{"formula": "HfPt3S6Se2", "sg": "P3m1", "xc": "MACE-MPA-0+D3(BJ) (machine-learned potential)", "elastic constant C44 [GPa]": 15.06, "Poisson's ratio (Hill average)": 0.281}
{"formula": "CsRbPdH2", "sg": "R3m", "xc": "PET-OMat-S (machine-learned potential)", "elastic constant C44 [GPa]": 4.98, "Poisson's ratio (Hill average)": 0.337, "longitudinal speed of sound in a polycrystal [km/s]": 2.229, "transverse speed of sound in a polycrystal [km/s]": 1.105, "elastic Debye temperature [K]": 116.5}
{"formula": "ScZrNi₂", "sg": "Fm-3m", "xc": "PBEsol", "elastic constant C44 [GPa]": 46.52, "Poisson's ratio (Hill average)": 0.352, "longitudinal speed of sound in a polycrystal [km/s]": 5.361, "transverse speed of sound in a polycrystal [km/s]": 2.559, "elastic Debye temperature [K]": 343.0}
{"formula": "Sr₃Ga₃Ge₂SbO₁₄", "sg": "P321", "xc": "SevenNet-l3i5 (machine-learned potential)", "elastic constant C44 [GPa]": 44.75, "Poisson's ratio (Hill average)": 0.310, "longitudinal speed of sound in a polycrystal [km/s]": 5.458, "transverse speed of sound in a polycrystal [km/s]": 2.864, "elastic Debye temperature [K]": 395.0}
{"formula": "BeZn₅S₃Te₃", "sg": "P3m1", "xc": "PET-OMAD-S (machine-learned potential)", "elastic constant C44 [GPa]": 18.32, "Poisson's ratio (Hill average)": 0.307, "longitudinal speed of sound in a polycrystal [km/s]": 4.361, "transverse speed of sound in a polycrystal [km/s]": 2.299, "elastic Debye temperature [K]": 271.0}
{"formula": "K₂BiO₃F", "sg": "I4mm", "xc": "SevenNet-0 (machine-learned potential)", "elastic constant C44 [GPa]": 16.50, "Poisson's ratio (Hill average)": 0.266, "longitudinal speed of sound in a polycrystal [km/s]": 4.062, "transverse speed of sound in a polycrystal [km/s]": 2.295, "elastic Debye temperature [K]": 290.6}
{"formula": "TaSi₅C₆", "sg": "P3m1", "xc": "PET-OMAD-S (machine-learned potential)", "remark": "doubtful: the cell is unstable against strain in DFT", "elastic constant C44 [GPa]": 55.08, "Poisson's ratio (Hill average)": 0.282, "longitudinal speed of sound in a polycrystal [km/s]": 8.408, "transverse speed of sound in a polycrystal [km/s]": 4.632, "elastic Debye temperature [K]": 691.6}
{"formula": "CaIn₃Zn", "sg": "I4mm", "xc": "SevenNet-0 (machine-learned potential)", "elastic constant C44 [GPa]": 4.95, "Poisson's ratio (Hill average)": 0.432}
{"formula": "MgBeGe2As4", "sg": "I-4", "xc": "PET-OMAD-S (machine-learned potential)", "elastic constant C44 [GPa]": 39.93, "highest zone-centre vibration of the computed cell [cm⁻¹]": 486.0, "Poisson's ratio (Hill average)": 0.286, "longitudinal speed of sound in a polycrystal [km/s]": 4.769, "transverse speed of sound in a polycrystal [km/s]": 2.612, "elastic Debye temperature [K]": 309.2}
{"formula": "ZnV₄GaC₂", "sg": "P-6m2", "xc": "PET-OMAD-S (machine-learned potential)", "elastic constant C44 [GPa]": 114.4, "Poisson's ratio (Hill average)": 0.242, "longitudinal speed of sound in a polycrystal [km/s]": 6.761, "transverse speed of sound in a polycrystal [km/s]": 3.942, "elastic Debye temperature [K]": 576.1}
{"formula": "Hf5Au", "sg": "P4/mmm", "xc": "MACE-MPA-0 (machine-learned potential)", "elastic constant C44 [GPa]": 63.57, "Poisson's ratio (Hill average)": 0.342, "longitudinal speed of sound in a polycrystal [km/s]": 3.548, "transverse speed of sound in a polycrystal [km/s]": 1.739, "elastic Debye temperature [K]": 209.7}
{"formula": "La₂AuGe", "sg": "Fm-3m", "xc": "HSE06", "elastic constant C44 [GPa]": 17.35, "Poisson's ratio (Hill average)": 0.366, "longitudinal speed of sound in a polycrystal [km/s]": 3.281, "transverse speed of sound in a polycrystal [km/s]": 1.508, "elastic Debye temperature [K]": 168.5}
{"formula": "ZrPt2Zn", "sg": "P4/mmm", "xc": "SevenNet-0 (machine-learned potential)", "elastic constant C44 [GPa]": 62.30, "Poisson's ratio (Hill average)": 0.387, "longitudinal speed of sound in a polycrystal [km/s]": 4.375, "transverse speed of sound in a polycrystal [km/s]": 1.881, "elastic Debye temperature [K]": 247.7}
{"formula": "VSbO₅", "sg": "P4/nmm", "xc": "PET-OMat-S+D3(BJ) (machine-learned potential)", "elastic constant C44 [GPa]": 33.65, "Poisson's ratio (Hill average)": 0.264}
{"formula": "Y₁₀CuAu", "sg": "I4/mmm", "xc": "PET-OMat-S (machine-learned potential)", "elastic constant C44 [GPa]": 28.60, "Poisson's ratio (Hill average)": 0.293, "longitudinal speed of sound in a polycrystal [km/s]": 3.520, "transverse speed of sound in a polycrystal [km/s]": 1.905, "elastic Debye temperature [K]": 205.6}
{"formula": "RbCdInBr₆", "sg": "P312", "xc": "PET-OMAD-S (machine-learned potential)", "elastic constant C44 [GPa]": 4.50, "Poisson's ratio (Hill average)": 0.320, "longitudinal speed of sound in a polycrystal [km/s]": 2.050, "transverse speed of sound in a polycrystal [km/s]": 1.055, "elastic Debye temperature [K]": 106.2}
{"formula": "rock-salt LiCl", "sg": "Fm-3m", "xc": "LDA", "elastic constant C44 [GPa]": 28.33, "Poisson's ratio (Hill average)": 0.224, "longitudinal speed of sound in a polycrystal [km/s]": 5.827, "transverse speed of sound in a polycrystal [km/s]": 3.476, "elastic Debye temperature [K]": 461.3, "experimental value": "C44 = 24.6 GPa (single crystal, 300 K), Poisson's ratio = 0.217 (rock salt, 300 K, Hill average of single-crystal constants, ultrasonic pulse), longitudinal speed of sound = 5.26 km/s (NaCl structure, polycrystal, derived from elastic constants and density, VRH average), transverse speed of sound = 3.06 km/s (at 298 K), Debye temperature = 420 K (from measurements near half the Debye temperature)"}
{"formula": "TaSi3C4", "sg": "P3m1", "xc": "MACE-MPA-0 (machine-learned potential)", "elastic constant C44 [GPa]": 78.17, "Poisson's ratio (Hill average)": 0.276, "longitudinal speed of sound in a polycrystal [km/s]": 7.753, "transverse speed of sound in a polycrystal [km/s]": 4.314, "elastic Debye temperature [K]": 633.3}
{"formula": "MgYScHfO6", "sg": "R3", "xc": "SevenNet-0 (machine-learned potential)", "elastic constant C44 [GPa]": 66.78, "highest zone-centre vibration of the computed cell [cm⁻¹]": 633.2, "energy of mixing from MgY2HfO6 and MgSc2HfO6 in the R3 structure [meV/atom]": 15.38, "Poisson's ratio (Hill average)": 0.302, "longitudinal speed of sound in a polycrystal [km/s]": 6.307, "transverse speed of sound in a polycrystal [km/s]": 3.357}
{"formula": "BaRhGa₃", "sg": "I4mm", "xc": "MACE-MPA-0 (machine-learned potential)", "elastic constant C44 [GPa]": 29.01, "Poisson's ratio (Hill average)": 0.295, "longitudinal speed of sound in a polycrystal [km/s]": 3.360, "transverse speed of sound in a polycrystal [km/s]": 1.811, "elastic Debye temperature [K]": 213.9}
{"formula": "RbAlPH", "sg": "P6₃mc", "xc": "PET-OMAD-S (machine-learned potential)", "elastic constant C44 [GPa]": 24.54, "Poisson's ratio (Hill average)": 0.245, "longitudinal speed of sound in a polycrystal [km/s]": 5.040, "transverse speed of sound in a polycrystal [km/s]": 2.927, "elastic Debye temperature [K]": 349.1}
{"formula": "MgPtIn", "sg": "F-43m", "xc": "PBEsol", "elastic constant C44 [GPa]": 23.20, "Poisson's ratio (Hill average)": 0.381, "longitudinal speed of sound in a polycrystal [km/s]": 3.758, "transverse speed of sound in a polycrystal [km/s]": 1.650, "elastic Debye temperature [K]": 201.8}
{"formula": "BaZn₂Ni", "sg": "R-3m", "xc": "MACE-MPA-0 (machine-learned potential)", "elastic constant C44 [GPa]": 12.89, "Poisson's ratio (Hill average)": 0.310, "longitudinal speed of sound in a polycrystal [km/s]": 3.592, "transverse speed of sound in a polycrystal [km/s]": 1.885, "elastic Debye temperature [K]": 218.3}
{"formula": "RaPbSeO₆", "sg": "P312", "xc": "PET-MAD-S 1.6 (machine-learned potential)", "elastic constant C44 [GPa]": 42.91, "Poisson's ratio (Hill average)": 0.293, "longitudinal speed of sound in a polycrystal [km/s]": 4.406, "transverse speed of sound in a polycrystal [km/s]": 2.385, "elastic Debye temperature [K]": 313.9}